C8H11Br3Ti (P-1): theory against experiment

### Volume
| source | value | notes |
|---|---|---|
| r²SCAN+rVV10 | 12.35 Å³/atom | calculated |
| measured | 12.73 Å³/atom | 150 K, diffraction |